DFT results

SnSi3O8 (space group C2) by PBE0@PBE => theoretical minimum vertical band gap 6.294 eV
Hf2ZrS2Se4, sheet, +2.25% uniaxial strain in its plane, at right angles to a shortest lattice vector, other dimensions held by HSE06@PBE => theoretical minimum vertical band gap 2.406 eV
SnPtS4 (space group P3m1) by optB88-vdW => theoretical minimum vertical band gap 1.336 eV
HfZrO4 (space group P-4m2), at 8 GPa by RPBE => theoretical minimum vertical band gap 4.515 eV
rhodochrosite (MnCO3) (space group R-3c) by r²SCAN+rVV10 => theoretical minimum vertical band gap 3.417 eV
Na2PbO2 (space group C2/c) by rSCAN => theoretical minimum vertical band gap 2.289 eV
Lu4Ti3O12 (space group R-3), -3% equibiaxial strain in (0001), other strain components zero by PBE0 => theoretical minimum vertical band gap 5.539 eV
Ga2AlN3 (space group Imm2), [010] axis strained uniaxially by -1% by HSE06@PBE => theoretical minimum vertical band gap 3.828 eV; vs lab value: Ga2AlN3 (alloy, P63mc): band gap 4.09 eV (film, photoluminescence peak)
alpha-Si3N4 (space group P31c), +3.6% shear strain between [0001] and [1-100] by PBE0@PBE => theoretical minimum vertical band gap 6.783 eV; vs lab value: unstrained Si3N4 (P31c): optical gap 5.6 eV (powder, diffuse reflectance edge)
GeSi2N4 (space group Pm) by HSE06@PBE => theoretical minimum vertical band gap 5.062 eV
Bi2Se2Te, free-standing 2D crystal by PBE => theoretical minimum vertical band gap 1.209 eV
LiNbO3 (space group C2/m), +1% biaxial strain in the (001) plane by HSE06@PBE => theoretical minimum vertical band gap 5.698 eV; vs lab value: unstrained LiNbO3 (R3c): smallest direct gap 4.0 eV (single crystal, 298 K, direct transition)
HfSn3S8, free-standing 2D crystal, in-plane strain: -1%, biaxial by HSE06@PBE => theoretical minimum vertical band gap 1.828 eV
Sn3Si5 (space group Cmm2), [100] axis strained uniaxially by -1% by HSE06 => theoretical minimum vertical band gap 0.273 eV
Mg3PAs (space group Cmme), -2% biaxial strain in the (100) plane by GLLB-SC => theoretical minimum vertical band gap 1.918 eV
TaNbV2O10 (space group Pm), +2.4% equibiaxial strain in (100), other strain components zero by HSE06 => theoretical minimum vertical band gap 3.203 eV
YScInN3 (space group I4mm), -1% biaxial strain parallel to (100) by r2SCAN => theoretical minimum vertical band gap 1.020 eV
SrAl2Te4 (space group I422), in the BaAl2Te4 lattice by PBEsol => theoretical minimum vertical band gap 1.503 eV
Sc2GaN3 (space group Immm), [100] axis strained uniaxially by +3.6% by r2SCAN => theoretical minimum vertical band gap 2.076 eV
rhombohedral Al4C3 (space group R-3m) by HSEsol => theoretical minimum vertical band gap 2.898 eV
InGa2AlP4 (space group R3m) by PBE0+D3(BJ) => theoretical minimum vertical band gap 2.458 eV
cubic La2O3 (space group Ia-3), +1.6% biaxial strain parallel to (111) by HSE06@PBE => theoretical minimum vertical band gap 5.269 eV; vs lab value: La2O3 (C-form, Ia-3): optical gap 5.6 eV (film, onset of strong absorption, UV absorption edge)
ZnPtF6 (space group R-3), [11-20] axis strained uniaxially by -0.5% by HSE06@PBE => theoretical minimum vertical band gap 4.338 eV
HfTi3O8 (space group P2), [001] axis strained by +2%, remaining dimensions unchanged by revPBE => theoretical minimum vertical band gap 2.623 eV
BAlN2 (space group P-4m2) by HSE06@PBE => theoretical minimum vertical band gap 4.445 eV
Ga2PAs (space group Cmm2) by PBEsol => theoretical minimum vertical band gap 1.075 eV; vs lab value: GaP0.5As0.5 (alloy, F-43m): smallest direct gap 2.04 eV (polycrystal, 1e+17 carriers per cm³, 300 K, electroreflectance)
GaBP2 (space group P-4m2), at 10 GPa by HSE06 (remark: doubtful: the step to a band edge, which was taken from another method's bands, may not hold here) => theoretical minimum vertical band gap 1.231 eV
Y2Se2HI (space group Pmm2) by r2SCAN => theoretical minimum vertical band gap 0.675 eV
LuNbO4 (space group Cmmm) by PBEsol => theoretical minimum vertical band gap 2.353 eV
LaLuO3 (space group C2/m) by r²SCAN+D3(BJ) => theoretical minimum vertical band gap 4.424 eV; vs lab value: LaLuO3 (Pnma): optical gap 5.6 eV (at an unstated temperature, on a single crystal)
3R-WS2 (space group R3m), at 3 GPa by PBE+D3(BJ) => theoretical minimum vertical band gap 2.007 eV; vs lab value: WS2 (3R, R3m) at ambient pressure: smallest direct gap 2.06 eV (77 K, A exciton transition energy, exciton binding not added)
NaLaZr2O6 (space group Amm2) by r2SCAN => theoretical minimum vertical band gap 4.235 eV